hybrid DFT (HSE06) run on orthorhombic In2AlAs2Sb(010) surface (space group Imm2), 4.3 Å slab finished: calculated band gap = 1.68 eV
PBE0@PBE run on monoclinic LiNbO3(001) surface (space group C2/c), 19.6 Å slab finished: calculated band gap = 5.19 eV [lab value: bulk LiNbO3 (R3c): band gap = 3.76 eV (powder, diffuse reflectance)]
HSE06@PBE run on tetragonal ordered Hf0.5Zr0.5O2(001) surface (space group P-42_1m), 19.3 Å slab finished: calculated band gap = 5.43 eV
hybrid DFT (HSE06) run on BN, 2D slab finished: calculated band gap = 5.61 eV
HSE06@PBE run on alpha-Li3N finished: calculated band gap = 2.08 eV [lab value: band gap = 2.2 eV (300 K)]
DFT-PBEsol run on trigonal ScInAlN3 (space group P3m1) finished: calculated band gap = 1.65 eV
PBE+D3(BJ) run on tetragonal K2MgH2F2 (space group I4/mmm) finished: calculated band gap = 4.75 eV
DFT-PBE run on orthorhombic PtCoCu2Al4 (space group Pmm2) finished: calculated band gap = 0.00 eV
HSE06@PBE run on trigonal ordered GaSe0.5S0.5 (space group P3m1), 2D slab, 1L nanosheet finished: calculated band gap = 3.09 eV
MS2 run on LiC6 (space group P6/mmm), (10-10) surface, 3.7 Å film finished: calculated band gap = 0.00 eV [lab value: bulk LiC6 (P6/mmm): band gap = 0 eV (a metal, no gap)]
DFT-PBEsol run on B1 InP(110) surface, 5.8 Å slab finished: calculated band gap = 0.00 eV [lab value: bulk InP (F-43m): band gap = 1.29 eV (298 K)]
PBE+rVV10L run on rhombohedral ordered Ge0.25Si0.75C (space group R3m) finished: calculated band gap = 1.22 eV
DFT-PBEsol run on trigonal ordered In0.5Al0.5As0.5P0.5(11-20) surface (space group P3m1), 8.2 Å slab finished: calculated band gap = 1.69 eV
PBE+D3(BJ) run on wurtzite GaAs finished: calculated band gap = 0.34 eV [lab value: GaAs (phase not stated): band gap = 1.42 eV (298 K, direct, high purity)]
HSE06@PBE run on orthorhombic ZnSb(100) surface, 9.4 Å slab finished: calculated band gap = 1.30 eV [lab value: bulk ZnSb (Pbca): band gap = 0.5 eV]
WC run on trigonal Ni2Ge3(10-10) surface (space group P-3m1), 7.0 Å slab finished: calculated band gap = 0.00 eV
DFT (LDA) run on orthorhombic TiPBr (space group Pmmn), 2D slab, N = 2 layers finished: calculated band gap = 0.00 eV
PBE+D3(BJ) run on BiSbSeTe2 (space group R3m), sheet, 3 layers finished: calculated band gap = 0.30 eV
HSE06@PBE run on orthorhombic PbBr2 (space group Pnma), 2D slab, N = 2 layers finished: calculated band gap = 3.48 eV
hybrid DFT (HSE06) run on orthorhombic Cu2Ag2SO (space group Cmm2) finished: calculated band gap = 1.87 eV
HSE06@PBE run on orthorhombic Ag2GeS3(010) surface (space group Cmc2_1), 7.0 Å slab finished: calculated band gap = 2.37 eV [lab value: bulk Ag2GeS3 (Cmc21): band gap = 1.98 eV (optical absorption edge)]
DFT-PBE run on trigonal InGaAlAs3(11-20) surface (space group P3m1), 4.2 Å slab finished: calculated band gap = 1.70 eV
PBE0@PBE run on SnGeSi2O8 (space group C2) finished: calculated band gap = 6.12 eV
HSE06@PBE run on orthorhombic ordered Ga0.75Al0.25N (space group Pmc2_1) finished: calculated band gap = 3.49 eV [lab value: Ga0.75Al0.25N (alloy): optical gap = 4.2 eV (film, nanostructure, 10 K, approximate absorption edge, waveguide layer in GaN quantum dot heterostructure, photoluminescence excitation)]